Calculated properties

At the DFT-PBEsol level, CaAl$_2$As$_2$ (space group R$\bar{3}$m) (+5.4% shear, axes [1$\bar{1}$00] and [11$\bar{2}$0]) shows a strain energy E$_s$ of 9.962 meV atom⁻¹ and a shear stress of 2.570 GPa. At the DFT-PBEsol level, TlNiAlF$_6$ (space group P312) (under biaxial strain of +2.4% in the (0001) plane) shows a net magnetization of 0.22 μB per atom. At the optB86b-vdW level, Co$_3$Si (space group Pm$\bar{3}$m) ((111)-layered antiferromagnetic order) shows a near-Fermi-level density of states (DOS, window half-width ≈ 0.4 eV) of 1.583 states/eV per atom, a maximum spin magnetic moment on a single atom of 0.000 Bohr magnetons and a ΔE vs. the FM-initialized calculation of 3.17 meV per Co atom. At the rev-vdW-DF2 level, Hf$_4$SnS$_9$Se (space group P3m1) shows a reciprocal of the direction-averaged inverse hole effective mass of 0.303 m_e. According to rev-vdW-DF2, LiO$_2$I (space group Cmcm) has a wavenumber of the lowest-lying optical phonon at the Brillouin zone centre (negative if imaginary) of 51.46 1/cm. According to r²SCAN+rVV10, C16H11BrO (space group P21/c) (at 0.5 GPa) has a reciprocal of the direction-averaged inverse hole effective mass of 3.996 m_e. According to DFT-PBEsol, Cu$_2$HPO$_4$ (space group P1) has a formation enthalpy of -1.28 eV/atom. At the AM05+SOC level, Pd$_2$Au$_2$Al (space group I4/mmm) shows a near-Fermi-level density of states (DOS, window half-width ≈ 0.2 eV) of 0.310 states/eV per atom. According to PET-OMat-S (machine-learned potential), Mn$_2$Fe$_3$Rh$_2$Ni$_3$ (space group P4/mmm) has a formation enthalpy of -0.02 eV/atom. At the rev-vdW-DF2 level, BF$_2$ (space group Fm$\bar{3}$m) shows an atomic volume of 9.2 Å^3/atom. When BF2 (P21/c) is measured, the volume is 14.07 Å³/atom (diffraction). At the DD-PBE0 level, TiSi$_3$O$_8$ (space group Cmmm) shows a theoretical direct gap E$_g$,dir of 4.027 eV. At the G0W0+BSE level, hexagonal SrNiO3 (space group P63/mmc) (at 6 GPa) shows an optical transition energy (median) of 6.462 eV.